First-principles data

Calculations on LiCrPO₄ [I-4, #82] with DFT-PBEsol yield a net magnetic moment of 0.57 μB/atom. With DFT-PBEsol, we obtain for ordered In₀.₅Al₀.₅N [Pmc2₁, #26] a lattice constant a of 3.295 Å, a lattice constant b of 5.758 Å, a lattice constant c of 5.374 Å, a density of 5.531 g/cm³ and a mean distance to the nearest neighbour of 1.958 Å. Calculations on ordered BaZr₀.₅Ti₀.₅O₃ [P4/mmm, #123] (-0.8% strain applied along the [001] axis) with rigid-ion Morse (force field) yield a volume of 13.7 Å³/atom. With PET-MAD-S 1.6 (machine-learned potential), we obtain for R8 Si [R-3] a volume of 18.2 Å³/atom. Experimentally, Si (Fd-3m) has a volume of 20.02 Å³/atom (298 K, diffraction). Calculations on LuScSi₂O₇ [C2, #5] with DFT-HSE06 yield a calculated band gap of 6.66 eV. Calculations on ScGe₂SbSe₅ [P3m1, #156] (-1.5% strain applied along the [1-100] axis) with DFT-HSE06 yield a calculated band gap of 0.82 eV. With r2SCAN+rVV10, we obtain for 1T-TaSe2 [P-3m1] (-1.5% biaxial strain in the (0001) plane) a density of states within about 0.2 eV of the Fermi level of 0.472 states/eV per atom, a mean Fermi velocity of 5.654 10⁵ m/s, an energy relative to the unstrained cell of 5.541 meV/atom and a mean in-plane stress, positive in tension of -2.711 GPa. With GW (G0W0@PBE), we obtain for tetragonal perovskite lead titanium oxide a calculated smallest direct gap of 3.911 eV.